Simulation summary

According to MACE-MPA-0 (machine-learned potential), Ca3SiO in No. 74 has a V/N of 22 A^3/atom. In the lab, Ca3SiO (Pnma) shows a volume of 20.98 Å³/atom (diffraction).

At the optB88-vdW level, Cs4Pd2Te3Se in No. 12 (Cm order with 0% unlike pairs) shows an electron effective mass of 0.62 m_e.

According to r2SCAN+SOC, PbSnZnSe3 (lead tin zinc selenide) in No. 107 (remark: doubtful: it includes the strain energy of another functional's geometry) has a formation energy per atom of -0.5 eV atom⁻¹.

At the PBEsol level, UNi4In in F-43m (+0.5% uniaxial strain along [110]) shows a calculated density of 11.75 g cm⁻³, an average nearest-neighbour interatomic distance of 2.575 Å, a shortest U–X distance (X in the first shell) of 2.860 Å, a longest U–neighbour distance in the first coordination sphere of 3.000 Å and a mean lateral strain ε_lat of -0.167 %.

According to optPBE-vdW, Ti4RuPt intermetallic in No. 123 has a formation energy per atom of -0.6 eV atom⁻¹.

At the PBEsol level, Al6P2AsSb3 in No. 156 shows a formation energy per atom of -0.2 eV atom⁻¹.

At the MACE-MPA-0 (machine-learned potential) level, Mn4CuGaC2 (manganese copper gallium carbide) in No. 187 (remark: without LO-TO splitting) shows a highest-frequency Γ mode without LO–TO splitting of 524 cm-1.

According to DD-r2SCANH, C4H4O2 in P21 (at 0.5 GPa) has a theoretical smallest valence-to-conduction band gap at the same k-point of 7.106 eV.

At the HSEsol level, Sc2InTe (scandium indium telluride) in No. 166 shows a min. optical phonon freq. at Γ (imag. as negative) of 105.5 cm-1.

At the GFN1-xTB (tight binding) level, W2Mo2SSe7 in No. 156 (+1% biaxial strain in the (0001) plane) (remark: doubtful: it relaxed to a cell whose proportions differ from the given one's by over 8%) shows a theoretical band gap of 0.4 eV.

At the rev-vdW-DF2 level, Sb2Te3 (antimony telluride) in No. 164 (+1% uniaxial strain along [1-100]) (remark: doubtful: the gap is so narrow that the bands may be crossed or inverted) shows a theoretical smallest valence-to-conduction band gap at the same k-point of 0.137 eV.

At the PBEsol level, Mg2AlNbO6 (magnesium aluminum niobium oxide) in No. 225 (remark: without LO-TO splitting) shows a highest-frequency Γ mode without LO–TO splitting of 946 cm-1.

According to r2SCAN, Ta3PdAu2Zn6 in Cmmm has an electronic density of states near the Fermi level (within about 0.4 eV) of 0.367 states/eV per atom, a shear modulus (VRH average) of 55.58 GPa, a VRH-averaged elastic modulus E of 149.1 GPa, a Poisson's ratio from the Hill-averaged bulk and shear moduli of 0.341, a longitudinal sound speed in the polycrystalline material of 4.233 km/s and a transverse acoustic velocity v_T in polycrystalline form of 2.078 km/s.

According to PBEsol+DMFT, MnFe2Al3 intermetallic in No. 65 (at 4 GPa) has a largest long-lived d-shell local moment in the paramagnetic state of 2.363 μB and an instantaneous d-shell moment (maximum over sites) of 2.767 μB.

At the rVV10 level, C4H3OsO4P in No. 9 (remark: without LO-TO splitting) shows a highest-frequency Γ mode without LO–TO splitting of 2454 cm-1.

At the PET-MAD-S 1.6 (machine-learned potential) level, Ga3B2As4Sb in No. 8 (remark: without LO-TO splitting) shows a highest-frequency Γ mode without LO–TO splitting of 596 cm-1.